According to HSE12s+SOC, a (100) slab of AgSbS (space group Pnma, No. 62) (6.2 Å film) has a theoretical minimum direct band gap of 1.427 eV.
According to r2SCAN, Sr$_2$Ni$_4$SiGe (space group P2$_1$/m, No. 11) has a mean Si–neighbor distance (6 nearest neighbors) of 2.328 Å.
At the r2SCAN level, the (001) surface of AgPbAsS3 (space group P21/c) (10.9 Å film) shows a VBM depth below vacuum of 5.6 eV.
At the PBEsol level, a (11-20) slab of Sc$_4$C$_2$SbTe (space group P-6m2, No. 187) (8.6 Å film) (remark: doubtful: this method may have relaxed the cell to another structure than the given one) shows a DOS within ~0.2 eV of E$_F$ of 0.310 states/eV per atom.
At the LDA level, a two-dimensional crystal of AuGaBrI$_3$ (space group P1, No. 1) (1 layer) shows a theoretical energy band gap of 2.2 eV.
According to HSE12, the (100) surface of BaMgY2O5 (space group Immm) (7.5 Å film) (remark: doubtful: it includes the strain energy of another functional's geometry) has a surface energy σ of 1.2 J/m².
According to HSEsol, the Ni$_{\mathrm{Ga}}$ defect (site 2 of 6) in Ga$_3$AlP$_3$Sb (space group P3m1, No. 156) (1 in 18) has a theoretical highest occupied to lowest unoccupied eigenvalue gap of 0.000 eV and a maximum spin magnetic moment on a single atom of 0.895 Bohr magnetons.
According to MS0, Pd6Ge2Sb (space group P-62m) (remark: doubtful: it includes the strain energy of another functional's geometry) has a formation energy per atom of -0.6 eV per atom.
According to HSE06, a (010)-cut slab of Mn$_2$GeO$_4$ (about 14 Å thick, with Co for the outermost Mn) has a maximum spin magnetic moment on a single atom of 4.352 Bohr magnetons.
According to r2SCAN, the Bi$_{\mathrm{Sb}}$ defect in Sc$_2$AsSb (space group P6$_3$/mmc, No. 194) (1 in 8) has a lattice parameter along the a axis of 4.001 Å, a cell parameter along the c axis of 13.33 Å, an average distance from the dopant site to its 6 nearest neighbors of 2.976 Å and a relative change in mean atomic volume of 0.364 %.
At the PET-OMat-S (machine-learned potential) level, HfZrSn (space group P-62m) shows a bulk modulus B of 111 GPa.
According to HSE03, the neutral V$_{\mathrm{Mo}}$ defect (site 5 of 7) in W$_2$Mo$_{13}$ (space group P-1, No. 2) (30-atom cell) has a DOS within ~0.4 eV of E$_F$ of 0.520 states/eV per atom.
According to PET-OMAD-S (machine-learned potential), Ag$_3$Te$_2$ (space group P-42$_1$m, No. 113) has a bulk modulus B of 53 GPa.
At the HSE06 level, the (10-10) surface of Ta2Mn3Si (space group P63/mmc) (8.3 Å film) (remark: doubtful: it includes the strain energy of another functional's geometry) shows a surface energy σ of 2.5 J/m².
According to HISS, the (100) surface of Cs2PdI2Cl4 (space group I4/mmm) (16.1 Å film) has a VBM depth below vacuum of 7.6 eV.
According to PBEsol, the neutral Ti$_{\mathrm{Sr}}$ defect (site 2 of 4) in Ba$_3$Sr$_5$Ti$_8$O$_{24}$ (space group P4/mmm, No. 123) (40-atom cell) (remark: doubtful: the moment doesn't fit the electron count, so bands are partly filled on this k-mesh) has a total magnetic moment per cell of 1.715 Bohr magnetons and a maximum spin magnetic moment on a single atom of 1.224 Bohr magnetons.
At the OFR2 level, HfTiPt9In (space group I4/mmm) (remark: doubtful: it includes the strain energy of another functional's geometry) shows an alloy formation enthalpy from the P4/mmm parent compounds Ti$_2$Pt$_9$In and Hf$_2$Pt$_9$In of 5.680 meV atom⁻¹.
At the r2SCAN level, a (010) slab of Cu$_2$SiS$_3$ (space group Fdd2, No. 43) (5.5 Å film) (remark: doubtful: the gap is so narrow that the bands may be crossed or inverted) shows a theoretical minimum direct band gap of 0.564 eV. When bulk Cu2SiS3 (Cc) is measured, the band gap is 2.56 eV (powder).
At the PBEsol level, the Nb$_{\mathrm{Ir}}$ defect in CrIr$_3$ (space group Pm-3m, No. 221) (1 in 24) shows a DOS within ~0.4 eV of E$_F$ of 0.801 states/eV per atom, a spin polarization around the Fermi energy of 30.85 %, a total magnetic moment per cell of 9.326 Bohr magnetons and a maximum spin magnetic moment on a single atom of 1.619 Bohr magnetons.
At the r2SCAN level, the P$_{\mathrm{Se}}$ defect in Sc$_5$CSe$_4$ (space group I4/m, No. 87) (1 in 12) shows a DOS within ~0.4 eV of E$_F$ of 0.438 states/eV per atom.
According to PBEsol, MnWB$_4$ (space group P2$_1$/m, No. 11) has a total magnetic moment per atom of 0.1 Bohr magnetons per atom.
At the EAM (force field) level, Ta$_2$WCu (space group P4/mmm, No. 123) (remark: doubtful: it relaxed to a cell whose proportions differ from the given one's by over 8%) shows a lowest Γ-point phonon frequency excluding acoustic modes (imaginary reported as negative) of 106.1 cm^-1.
At the rev-vdW-DF2 level, the (11-20) surface of GaAl3N3As (space group P3m1) (8.2 Å film) shows a VBM depth below vacuum of 4.4 eV.
At the HSE06 level, the (110) surface of YAl (space group Pm-3m) (7.6 Å film) shows a DOS within ~0.2 eV of E$_F$ of 0.621 states/eV per atom.
According to r2SCAN, a (101) slab of HfTa$_4$Si$_3$ (space group I4/mcm, No. 140) (11.3 Å film) has a WF of 4.1 eV.
At the HSE06 level, the (100) surface of AgHg2BSe4 (space group I-4) (11.5 Å film) shows a theoretical minimum direct band gap of 1.370 eV.
According to r2SCAN+D3(BJ), the Pd$_{\mathrm{Cu}}$ defect in CuC$_2$N$_3$ (space group Cmcm, No. 63) (1 in 6) (remark: doubtful) has a total magnetic moment per cell of 1 Bohr magnetons and a maximum spin magnetic moment on a single atom of 0.704 Bohr magnetons.
At the r2SCAN+D3(BJ) level, the (100) surface of Cs2SbOF5 (space group I4mm) (12.6 Å film) shows an E$_{vac}$ − E$_{CBM}$ of 2.4 eV.
According to HSE06, a (001) film of BaMgS2 (about 9 Å thick (on the ordered crystal's own axes), with Pb for the outermost Ba) has an E$_{vac}$ − E$_{CBM}$ of 3.5 eV.
At the PET-OMat-S (machine-learned potential) level, La$_2$CoRhO$_6$ (space group R-3, No. 148) shows a lowest Γ-point phonon frequency excluding acoustic modes (imaginary reported as negative) of 61.57 cm^-1.
At the HSE12s level, Sc$_2$CF$_2$ (space group P-3m1, No. 164) shows a theoretical energy band gap of 1.9 eV.
According to HSE06, a (11-20) slab of Ta$_2$RuNiSi$_2$ (space group R3m, No. 160) (10.2 Å film) has a VBM depth below vacuum of 4.4 eV.